{"compound": "B2 AgZn", "system": "-1% biaxial strain in the (001) plane", "method": "MS2", "density of states within about 0.2 eV of the Fermi energy [states/eV per atom]": 0.242, "average Fermi velocity [10⁵ m/s]": 14.14}
{"compound": "anatase TiO₂", "system": "-3% biaxial strain in the (110) plane", "method": "RPBE", "lowest optical-branch frequency at the BZ center (negative for an imaginary mode) [cm^-1]": 57.87}
{"compound": "Li₂NbAsO₆", "space_group": "R3", "method": "MACE-MPA-0 (machine-learned potential)", "remark": "without LO-TO splitting", "highest optical phonon frequency at Γ [cm^-1]": 689}
{"compound": "NaSrSn₂O₆", "space_group": "Cmmm", "system": "on the lattice of NaSrNb2O6", "method": "r2SCAN meta-GGA", "remark": "doubtful", "density of states within about 0.2 eV of the Fermi energy [states/eV per atom]": 0.572}
{"compound": "SbVTe₄", "system": "free-standing 2D crystal, +1.5% uniaxial strain in its plane, at right angles to a shortest lattice vector", "method": "DFT (PBEsol)", "work function [eV]": 5.02}
{"compound": "NaMoO₃", "space_group": "R-3c", "system": "+1% biaxial strain in the (0001) plane, other dimensions held", "method": "DFT (PBEsol)", "average distance from each atom to its closest neighbor [Å]": 2.095, "shortest Mo nearest-neighbour distance [Å]": 1.938, "longest Mo bond length in the first coordination shell [Å]": 1.938}
{"compound": "TiNbO₄", "space_group": "P-4m2", "method": "DFT (PBE)", "density [g/cm³]": 5.367, "average distance from each atom to its closest neighbor [Å]": 1.964, "cell length a [Å]": 3.481, "c [Å]": 5.228, "average distance from the Ti site to its 4 nearest neighbors [Å]": 1.968}
{"compound": "CoAl2F9", "space_group": "Cmcm", "method": "r2SCAN meta-GGA", "net magnetic moment μ [μB per atom]": 0.00}
{"compound": "P", "space_group": "Cmce", "system": "-0.5% biaxial strain in the (010) plane", "method": "PBE+D3(BJ)", "average volume per atom [Å³ per atom]": 17.5, "expt.": "unstrained P (Cmce): volume = 19.03 Å³/atom (293 K, diffraction)"}
{"compound": "WMoS₄", "system": "free-standing 2D crystal, +2% biaxial strain in its plane", "method": "GFN1-xTB (tight binding)", "remark": "without LO-TO splitting", "highest optical phonon frequency at Γ [cm^-1]": 420}
{"compound": "Ti₄CoNiCu₂", "space_group": "P4mm", "system": "+2.4% biaxial strain in the (110) plane", "method": "SevenNet-l3i5 (machine-learned potential)", "average volume per atom [Å³ per atom]": 14.4}
{"compound": "rock-salt BeTe", "method": "r2SCAN meta-GGA", "ΔHf [eV/atom]": 0.12}
{"compound": "Cd₂MgS₂Se", "space_group": "P3m1", "method": "DFT (PBE)", "ΔHf [eV/atom]": -0.86}
{"compound": "Hf2Si3C5", "space_group": "P3m1", "method": "DFT (PBEsol)", "remark": "without LO-TO splitting", "highest optical phonon frequency at Γ [cm^-1]": 877}
{"compound": "Sc3Al2BN6", "space_group": "Cm", "method": "DFT (PBEsol)", "average distance from the Sc site to its 4 nearest neighbors [Å]": 2.093}
{"compound": "VOBr", "system": "free-standing 2D crystal, +2% biaxial strain in its plane", "method": "r2SCAN meta-GGA", "CBM depth below vacuum [eV]": 5.37}
{"compound": "IrIn₆Sn₂O₈", "space_group": "Fm-3m", "method": "SevenNet-0 (machine-learned potential)", "modulus of rigidity (Hill average) [GPa]": 20.04, "polycrystalline Young's modulus (Hill) [GPa]": 56.20, "elastic constant C11 [GPa]": 163.2, "elastic constant C12 [GPa]": 62.63, "elastic constant C44 [GPa]": 9.61, "Poisson's ratio νH in the Hill approximation": 0.403}
{"compound": "RuCuAl2", "space_group": "P4/mmm", "method": "DFT (PBEsol)", "remark": "doubtful: it includes the strain energy of another functional's geometry", "ΔHf [eV/atom]": -0.50}
{"compound": "4H-SiC", "system": "+2.4% uniaxial strain along [1-100]", "method": "CHGNet 0.3.0 (machine-learned potential)", "average volume per atom [Å³ per atom]": 10.6, "expt.": "unstrained SiC (R3m): volume = 10.33 Å³/atom (diffraction)"}
{"compound": "tetragonal HfO₂", "system": "+1% biaxial strain in the (001) plane", "method": "DFT (PBE)", "cell length a [Å]": 3.639, "c [Å]": 5.221, "density [g/cm³]": 10.11, "average distance from each atom to its closest neighbor [Å]": 2.084, "shortest O nearest-neighbour distance [Å]": 2.084, "longest O bond length in the first coordination shell [Å]": 2.084, "expt.": "unstrained HfO2 (phase not stated): density = 10.108 g/cm³ (X-ray diffraction)"}
{"compound": "HfNb", "space_group": "Cmmm", "method": "PW91", "remark": "doubtful: it includes the strain energy of another functional's geometry", "energy relative to the CuPt-type phase [meV atom⁻¹]": -95.67}
{"compound": "TaTiSi2", "space_group": "Cmmm", "method": "DFT (PBE)", "density of states within about 0.2 eV of the Fermi energy [states/eV per atom]": 0.504}
{"compound": "HfTi₃MoN₅", "space_group": "R3m", "method": "SevenNet-l3i5 (machine-learned potential)", "average volume per atom [Å³ per atom]": 10.2}
{"compound": "WMo₃N₄", "space_group": "C2/m", "system": "+1.2% biaxial strain in the (100) plane", "method": "r2SCAN meta-GGA", "average volume per atom [Å³ per atom]": 10.2}